crystal & space group & case & lab value & theory & remark & result \\
\hline
SrNiGeN & P4/nmm & - & - & PBEsol+DMFT & - & computed E$_g$ 0.0 eV \\
RhAlI$_6$ & C2 & - & - & HSE06+D3 & without LO-TO splitting & highest optical phonon frequency at Γ 265 cm-1 \\
Si$_7$C$_5$ & P31m & - & - & DFT (r2SCAN) & - & mass density 3.040 g cm⁻³; nearest-neighbor distance averaged over all atoms 1.935 Å; lattice constant a 5.543 Å; lattice parameter c 5.267 Å; average distance from Si to its 4 nearest neighbors 2.009 Å; average distance from C to its 4 nearest neighbors 1.922 Å \\
Co4N & Pm-3m & +1.6% biaxial strain in the (001) plane & - & r2SCAN+rVV10 & - & magnetic moment per atom 1.4 Bohr magnetons per atom \\
Ni2Sn & P4/nmm & - & - & DFT (PBEsol) & - & room-temperature resistivity 9 μΩ cm \\
Sc2Te3 & Immm & - & Sc2Te3 (Fddd): volume = 29.41 Å³/atom (298 K, diffraction) & PET-OMAD-S (machine-learned potential) & - & average volume per atom 29 Å3/atom \\
Ti4RhCu & Cmmm & - & - & DFT (r2SCAN) & - & enthalpy of formation -0.4 eV per atom \\
Mn$_6$Ga$_2$SnSi$_3$ & Cmmm & - & - & DFT (LDA) & - & magnetic moment per atom 0.8 Bohr magnetons per atom \\
LaNiBi & P6$_3$/mmc & - & - & PBEsol+DMFT & - & highest long-lived on-site d-electron moment in the paramagnetic (PM) phase 0.040 μ_B; largest instantaneous d-electron local moment 0.949 μ_B; quasiparticle mass enhancement 1.115 \\
BaAuAgSnGe & C2 & - & - & DFT (PBEsol) & - & mass density 8.785 g cm⁻³; nearest-neighbor distance averaged over all atoms 2.838 Å; average distance from Ge to its 5 nearest neighbors 2.665 Å; average distance from Sn to its 5 nearest neighbors 2.771 Å \\
Yb2AgPtSb2 & P-4m2 & - & - & rMS-RPBEl & - & average volume per atom 24 Å3/atom \\
KInSe$_2$ & P$\bar{3}$m1 & - & KInSe2 (C2/c): band gap = 2.71 eV (film, UV/visible spectroscopy) & hybrid DFT (HSE06) & - & computed E$_g$ 2.0 eV \\